First-principles data

## ZnTe [F-43m], +0.5% biaxial strain in the (111) plane
r2SCAN+rVV10 results
calculated band gap: 1.8 eV
measured: unstrained ZnTe (sphalerite, F-43m): band gap 2.25 eV (at Γ)

## ordered Hg0.5Cd0.5S [R3m]
HSE06@PBE results
calculated band gap: 1.1 eV

## CuAu-ordered In0.5Ga0.5P [P-4m2]
DFT (PBE) results
calculated band gap: 1.0 eV
measured: In0.5Ga0.5P (alloy, F-43m): band gap 1.9 eV (295 K)

## ordered Zn0.25Hg0.75Se [P-43m]
HSE06 hybrid DFT results
calculated band gap: 0.5 eV

## CdS (cadmium monosulfide) [P63/mmc]
r2SCAN meta-GGA results
calculated band gap: 1.2 eV
measured: CdS (P63mc): band gap 2.4 eV (bulk)

## zinc-blende GaP [F-43m], on the lattice of AlP
HSE06@PBE results
calculated band gap: 2.3 eV
measured: unstrained GaP (zincblende, F-43m): band gap 2.25 eV (indirect)

## vacancy-ordered double perovskite rubidium hexabromotellurate(IV)
HSE06@PBE results
calculated band gap: 2.6 eV
measured: optical gap 2.0 eV (300 K, diffuse reflectance)

## alpha-aluminum trihydride, (10-10) plane strained biaxially by -1%
PBE0 results
calculated band gap: 4.5 eV
measured: unstrained AlH3 (R-3c): optical gap 3.72 eV (powder, UV-vis diffuse reflectance absorption edge)

## zinc-blende mercury(II) selenide
PBE0 results
remark: doubtful: the k-mesh, or the interpolation on it, may be too coarse
calculated band gap: 0.5 eV
measured: band gap 0.0 eV (zero-gap material)

## GaSb (gallium(III) antimonide), (001) plane strained biaxially by -1%
DFT (PBE) results
calculated band gap: 0.0 eV
measured: unstrained GaSb (F-43m): band gap 0.67 eV (direct)

## rock-salt KCl [Fm-3m]
DFT (PBE) results
calculated band gap: 5.1 eV
measured: band gap 8.69 eV (ambient conditions)

## Ba2SrAl3Ge3H3 [R3]
PBE0@PBE results
remark: doubtful: the k-points may have missed a band edge, or a crossing of bands
calculated band gap: 1.8 eV